First-principles data

* HfCdMgGeO6 (space group R3, rhombohedral): PBE0@PBE calculated smallest direct gap 5.470 eV
* Ga7Pt3 (space group Im-3m, cubic): DFT-LDA mean atomic volume 16 Å³/atom
* Pd5Pt5Ba2 (space group Cmmm, orthorhombic), biaxially strained by -1.5% in the (001) plane: DFT-LDA average DOS within approximately ±0.4 eV of the Fermi level 0.725 states/eV per atom
* Cd2VAsO7 (space group C2/m), C2/m order with 100% unlike pairs: DFT-LDA directionally averaged hole effective mass (harmonic mean) 1.988 m₀, energy relative to the Cm ordering 0.331 meV per atom
* Ga2InBP4 (space group P3m1, trigonal): DFT (PBE) (remark: doubtful) average DOS within approximately ±0.2 eV of the Fermi level 0.032 states/eV per atom
* ordered In0.75Al0.25P (space group R3m, rhombohedral), biaxially strained by -1% in the (0001) plane: r2SCAN+rVV10 calculated smallest direct gap 1.552 eV [measured: In0.75Al0.25P (alloy, P63mc): band gap 2.05 eV (nanostructure, 300 K, cathodoluminescence)]
* LiNbO3 (space group P4mm), +2.25% shear strain between [001] and [110]: HSE06@PBE calculated smallest direct gap 4.612 eV [measured: unstrained LiNbO3 (R3c): smallest direct gap 4.12 eV (optical absorption)]
* GeSi2C2Sn (space group P3m1, trigonal): PBE+rVV10L average DOS within approximately ±0.4 eV of the Fermi level 0.116 states/eV per atom
* Pb2ScSbO6 (space group P4/mmm, tetragonal): r2SCAN+rVV10 mean atomic volume 13 Å³/atom
* MnNaO2 (space group P-1, triclinic), biaxially strained by -3.6% in the (001) plane: DFT-LDA net magnetic moment μ 0.0 μ_B/atom
* ordered Cd0.5Zn0.5Se (space group R3m, rhombohedral), +2% equibiaxial strain in (0001), other strain components zero: PET-OMAD-S+D3(BJ) (machine-learned potential) energy difference ΔE with respect to the unstrained lattice 7.878 meV per atom, mean in-plane stress (negative in compression) 2.473 GPa
* AlGaIn2O6 (space group Cm, monoclinic), biaxially strained by -0.5% in the (100) plane: DFT (PBE) mean atomic volume 12 Å³/atom
* SnSi4Ge5 (space group I-4m2): DFT-LDA mean atomic volume 22 Å³/atom
* V2O5 (space group Pmmn, orthorhombic), uniaxial [100] strain of -1%: DFT-LDA unit-cell parameter a 3.491 angstrom, lattice parameter b 11.69 angstrom, lattice constant c 3.973 angstrom, crystal density 3.726 g/cm³, ⟨dNN⟩ 1.687 angstrom, shortest O–X distance (X in the first shell) 1.592 angstrom [measured: V2O5 (alpha, orthorhombic layered, Pmmn): a = 11.512, b = 4.371, c = 3.564 Å (Pmnm setting, X-ray diffraction, on the paper's own axes); unstrained V2O5 (Pmmn): density 3.335 g/cm³]
* Pb3Zr2TiO9 (space group Pm): DFT (PBEsol) formation enthalpy -2.5 eV atom⁻¹
* InSc2YN4 (space group P2/m, monoclinic), +1% [001] uniaxial strain, lateral dimensions fixed: DFT (PBEsol) directionally averaged hole effective mass (harmonic mean) 0.404 m₀, energy difference ΔE with respect to the unstrained lattice 1.406 meV per atom, uniaxial normal stress (compression negative) 3.574 GPa
* AlIn2AsSb2 (space group P3m1, trigonal): PBE0 calculated band-gap energy 0.0 eV
* SnO2 (space group P-3m1, trigonal): PBE+D3(BJ) crystal density 6.135 g/cm³, ⟨dNN⟩ 2.109 angstrom, unit-cell parameter a 3.209 angstrom, lattice constant c 4.575 angstrom, ⟨d⟩ from the O site to its 3 NNs 2.109 angstrom [measured: SnO2 (P42/mnm): density 7 g/cm³ (288 to 298 K)]
* GaLaBaO4 (space group I4mm, tetragonal), uniaxial [001] strain of +3%: MACE-MPA-0+D3(BJ) (machine-learned potential) mean atomic volume 14 Å³/atom [measured: unstrained GaLaBaO4 (P212121): volume 15.42 Å³/atom (diffraction)]
* half-Heusler PtHfGe: HSE06 hybrid DFT calculated smallest direct gap 2.125 eV
* CuAu-ordered GaInSb2 (space group P-4m2), at 1.5 GPa: HSE06 hybrid DFT calculated smallest direct gap 0.509 eV [measured: Ga0.5In0.5Sb (alloy, F-43m) at ambient pressure: band gap 0.43 eV]
* PtFe (space group Imm2, orthorhombic), strained +5.4% in shear between [100] and [010]: DFT (PBE) average DOS within approximately ±0.2 eV of the Fermi level 0.743 states/eV per atom, spin polarisation near the Fermi level -49.77 %, largest atomic spin magnetic moment 3.021 μ_B [measured: unstrained PtFe (chemically ordered): ordered moment 2.8 μB (for Fe, neutron diffraction)]
* Al2GaB2N5 (space group Cm, monoclinic), uniaxial [001] strain of +2%: DFT-LDA average electron effective mass 0.41 m₀
* WO3 (space group P-421m): PET-OMAD-S (machine-learned potential) mean atomic volume 14 Å³/atom [measured: WO3 (P21/c): volume 13.24 Å³/atom (diffraction)]